PBE0@PBE gives the GeSiO4(001) surface (P21) (film thickness 7.0 Å) a calculated energy gap of 5.7 eV. DFT (LDA) gives Ni2SbTe2 (P63/mmc) a DOS near E_F (about ±0.4 eV) of 0.547 states/eV per atom. DFT-PBE gives the MnP-type WP(001) surface (Pnma) (film thickness 6.2 Å) (remark: doubtful: it includes the strain energy of another functional's geometry) a surface formation energy of 2.2 J/m². DFT-PBE gives Cu2InAlO4 (C2/m) (remark: doubtful: it includes the strain energy of another functional's geometry) a ΔE_f of -1.5 eV atom⁻¹. DFT-PBEsol predicts that the ZrPtGe(110) surface (F-43m) (film thickness 10.8 Å) has an E_vac − E_VBM of 4.0 eV. DFT (LDA) gives CdTeMoO6 (P-421m) a calculated largest spacing between adjacent energy levels near the Fermi level of 2.951 eV and a calculated highest occupied to lowest unoccupied eigenvalue gap of 2.951 eV. Measurements on CdTeMoO6 (P-421m) find a band gap of 3.59 eV (tetragonal). PBE+D3(BJ) predicts that a two-dimensional structure of NbSnS4 (P2/m) (1L) has a DOS near E_F (about ±0.2 eV) of 0.452 states/eV per atom. r²SCAN+D3(BJ) predicts that the ilmenite CdSnO3(11-20) surface (R-3) (film thickness 5.5 Å) has a calculated direct gap E_g,dir of 1.863 eV. As measured, bulk CdSnO3 (ilmenite, R-3) has a band gap of 3.07 eV. DFT-PBEsol predicts that a neutral N-on-Al antisite defect in GaAlN2 (P3m1) (36-atom cell, μ_i = μ_i(pure element)) has a formation enthalpy of 9.0 eV. DFT-PBE gives the (101) surface of theta-Al2Cu (I4/mcm) (7.6 Å film) a work function φ of 4.4 eV. DFT-PBEsol predicts that C-site N (site 1 of 2) in 4H-SiC (P63mc) (doped with 25% nitrogen) has an a of 3.078 Å, a lattice constant c of 9.912 Å, a doped-site bond distance d_avg, averaged over the 4 nearest neighbours of 1.884 Å and a relative change in volume per atom of -1.813 %. PBEsol+D3 gives a two-dimensional structure of Sb2Se3 (Pnma) (2 layers thick) an EA of 4.3 eV. In experiments on Sb2Se3 (Pnma), the electron affinity is 4.15 eV. DFT-PBE predicts that the InAs(001) surface (Pa-3) (film thickness 7.4 Å) (remark: doubtful: the cells may differ in a second way, such as a distortion that only some of them made, so their differences needn't come from the stated change) has an E_vac − E_VBM of 5.1 eV. When InAs (F-43m) is measured, the ionisation energy is 5.3 eV (photoemission threshold). PBE0 gives HfGeSi2O8 (I-4m2) a calculated energy gap of 4.1 eV. DFT-r2SCAN predicts that the CoNiSi2(110) surface (Pmm2) (film thickness 8.7 Å) has a DOS near E_F (about ±0.2 eV) of 0.527 states/eV per atom. DFT-PBEsol predicts that a (110) film of AlAs (about 12 Å thick, with Sb for the outermost As) has an E_vac − E_VBM of 4.7 eV. DFT-PBE predicts that O-site N (site 1 of 4) in CdZnSnO4 (Pmc21) (doped with 12.5% nitrogen) has an a of 3.288 Å, a b of 5.307 Å, a lattice constant c of 10.99 Å, a doped-site bond distance d_avg, averaged over the 3 nearest neighbours of 2.170 Å and a relative change in volume per atom of 1.709 %. DFT-r2SCAN gives a (001) film of CaBi2 (about 9 Å thick, with Ba for the outermost Ca) a calculated energy gap of 0.0 eV. PET-OMat-S (machine-learned potential) gives a neutral Nb vacancy (6-fold site) in Ta3Nb2VN6 (P3) (36-atom cell, μ_i = μ_i(pure element)) a formation enthalpy of 3.4 eV. PET-MAD-S 1.6+D3(BJ) (machine-learned potential) gives a two-dimensional structure of H2ZnO2 (P-3m1) (1L) a cleavage energy of 0.6 J/m². AM05 gives YNi2B2C (Fmmm) a DOS near E_F (about ±0.4 eV) of 0.422 states/eV per atom. DFT-r2SCAN predicts that a neutral Si vacancy in LiCrSi2O6 pyroxene (C2/c) (40-atom supercell) has an avg. 1NN radial relaxation around the defect (+ outward, − inward) of 0.177 Å and a maximum host-atom displacement of 1.673 Å. MACE-MPA-0 (machine-learned potential) gives the (110) surface of roquesite (CuInS2) (film thickness 3.9 Å) a surface formation energy of 0.3 J/m². optB88-vdW predicts that Si4Ge3C (P-43m) has a DOS near E_F (about ±0.4 eV) of 0.077 states/eV per atom. DFT-HSE06 gives a neutral Ge vacancy (site 1 of 3) in Ge3Si5 (Pm) (32-atom supercell) a calculated highest occupied to lowest unoccupied eigenvalue gap of 0.000 eV. DFT-PBEsol gives Al-site Ge in Zr2AlN MAX phase (doped with 25% germanium) a DOS near E_F (about ±0.4 eV) of 0.395 states/eV per atom. DFT-r2SCAN predicts that Ga3AsSb2 (I-4m2) has a calculated energy gap of 0.3 eV. DFT-PBE predicts that LaAl2 (I41/amd) has a DOS near E_F (about ±0.4 eV) of 0.604 states/eV per atom. PET-OMat-S (machine-learned potential) gives the D022-ordered CrNi3(100) surface (film thickness 6.9 Å) (remark: not the ground state) a surface formation energy of 2.6 J/m². DFT-PBE gives the Ga2PSb(110) surface (Pmn21) (film thickness 10.7 Å) an E_vac − E_VBM of 4.8 eV. DFT-PBE gives Pb substituting for Ag in AgSbTe2 (R-3m) (1 in 7) a DOS near E_F (about ±0.4 eV) of 0.245 states/eV per atom. rev-vdW-DF2 gives a two-dimensional structure of alpha-MoTe2 (1L) an EA of 4.0 eV. Experiment gives MoTe2 (P63/mmc) an electron affinity of 4.14 eV (film, 5.6 nm, UPS valence edge combined with the Tauc gap).